Simulation summary

VTaN (P3m1) by GGA-PBE => mean atomic volume 12.2 A^3/atom
CdCoSb2S2 (Pm) by GGA-PBEsol => average DOS within approximately ±0.2 eV of the Fermi level 0.246 states/eV per atom
Pt2O (P-3m1) by RPBE => mean atomic volume 14.0 A^3/atom
Na2TaNbO6 (P4/mmm), +2.25% shear strain between [001] and [100] by GGA-PBE (remark: doubtful) => hole conductivity effective mass (directional harmonic mean) 1.633 m_e
δ2-MoN, ε_[0001] = -1.2%, uniaxial by GGA-PBEsol => mean atomic volume 9.7 A^3/atom; vs lab value: unstrained MoN (P63mc): volume 10.01 Å³/atom (diffraction)
ordered Hf0.25Ti0.75O2 (P2/m), biaxial ε∥ = -0.5%, (100) plane by DFT-LDA => hole conductivity effective mass (directional harmonic mean) 2.258 m_e, E_strained − E_unstrained 0.584 meV/atom, mean biaxial stress (tension positive) -1.570 GPa
ordered Ge0.5Si2Sn0.5C2 (R3m) by GFN1-xTB (tight binding) => average DOS within approximately ±0.2 eV of the Fermi level 0.097 states/eV per atom
SnGe2O6 (C222) by GGA-PBEsol => mean atomic volume 18.5 A^3/atom
Mn3TeO6 (R3) by RPBE => net spin moment 0.50 μ_B/atom
Ca4GeN4 (P21/c), biaxial ε∥ = -3%, (010) plane by r²SCAN => lattice parameter a 8.955 Å, b 6.124 Å, cell parameter along the c axis 10.77 Å, density ρ 3.625 g/cm3, average nearest-neighbor distance 2.091 Å, shortest center-to-vertex distance in the N coordination polyhedron 1.867 Å; vs lab value: Ca4GeN4 (P21/c): a = 9.282, b = 6.043, c = 11.161 Å (on the paper's own axes)
CsCl-type AlPd, pressurized to 10 GPa by rSCAN => average DOS within approximately ±0.2 eV of the Fermi level 0.289 states/eV per atom, mean Fermi velocity ⟨vF⟩ 10.60 10⁵ m/s
TaOBr3 (C2/m) by r²SCAN (remark: doubtful) => hole conductivity effective mass (directional harmonic mean) 1.020 m_e
Al5CuNiPt2 (P3m1), pressurized to 3 GPa by GGA-PBE => calculated band gap 0.00 eV
ordered K0.6Na0.4Cl (Immm), ε_[010] = +1%, uniaxial by DFT-LDA => calculated band gap 4.68 eV
AlW (Cmmm), in the NbAl lattice by r²SCAN => average nearest-neighbor distance 2.818 Å, ⟨dNN⟩ (W site, 12-fold coordination) 2.875 Å
Co6WTa (P-6m2), ε_[11-20] = +2.4%, uniaxial by PET-MAD-S 1.6 (machine-learned potential) => mean atomic volume 11.5 A^3/atom
AlInS3 (P63/mmc), uniaxial strain ∥ [11-20]: +1%, transverse dimensions constant by HSE06@PBE => calculated band gap 2.08 eV
A15 AuZr3, under biaxial strain of +2% in the (110) plane, other dimensions fixed by GGA-PBE => average DOS within approximately ±0.2 eV of the Fermi level 1.123 states/eV per atom, E_strained − E_unstrained 13.21 meV/atom, mean biaxial stress (tension positive) 4.810 GPa
Mn2AsPS6, nanosheet, biaxial strain ε∥ = +3% by r²SCAN => net spin moment 0.80 μ_B/atom
Pb7Si (P3m1) by DFT-LDA => average DOS within approximately ±0.2 eV of the Fermi level 0.370 states/eV per atom
AlGaO3 (R3c), under biaxial strain of +1.6% in the (0001) plane, other dimensions fixed by GLLB-SC => hole conductivity effective mass (directional harmonic mean) 2.172 m_e
AlB3P4 (P-43m), ε_[111] = +3%, uniaxial by GGA-PBE => average electron effective mass 0.38 m_e
thorium brannerite (Ti2ThO6), uniaxial strain ∥ [001]: +3%, transverse dimensions constant by LAK => calculated minimum direct energy gap 3.831 eV
NiPd3Co2Fe2 (P2/m) by PET-OMat-S (machine-learned potential) (remark: without LO-TO splitting) => highest Γ-point phonon frequency 267 1/cm
FeAlBi2O6 (R3), ε_[0001] = +3%, uniaxial by GGA-PBEsol (remark: not the ground state) => lattice parameter a 5.452 Å, cell parameter along the c axis 13.96 Å, density ρ 8.272 g/cm3, average nearest-neighbor distance 1.991 Å, shortest center-to-vertex distance in the Bi coordination polyhedron 2.282 Å, maximum first-shell bond length around bismuth 2.487 Å
InBAs2 (P-4m2), biaxial ε∥ = +3%, (001) plane by GGA-PBE => mean atomic volume 21.7 A^3/atom
hcp Mg (P63/mmc), biaxial ε∥ = -2.4%, (11-20) plane by MEAM (force field) (remark: without LO-TO splitting) => highest Γ-point phonon frequency 269 1/cm; vs lab value: unstrained Mg (hcp, P63/mmc): highest zone-centre phonon 7.23 THz (290 K, Γ3+ mode, from force-constant fit to measured phonon data)
B2 ScCu (Pm-3m) by GGA-PBEsol => mean atomic volume 16.6 A^3/atom; vs lab value: volume 17.26 Å³/atom (diffraction)
Mg5ZnO6 (Cmmm), -0.5% biaxial strain in the (001) plane by GGA-PBEsol (remark: without LO-TO splitting) => highest Γ-point phonon frequency 568 1/cm
ordered Ge0.5Si0.5O2 (Cmmm), biaxial ε∥ = -0.8%, (001) plane by SevenNet-l3i5 (machine-learned potential) => mean atomic volume 8.7 A^3/atom
Mn5Li4Sb3O16 (Cm) by r²SCAN => largest local magnetic moment (spin contribution) 4.520 μ_B
PtRuMn6N2 (P4/mmm) by GGA-PBE (remark: doubtful) => net spin moment 1.11 μ_B/atom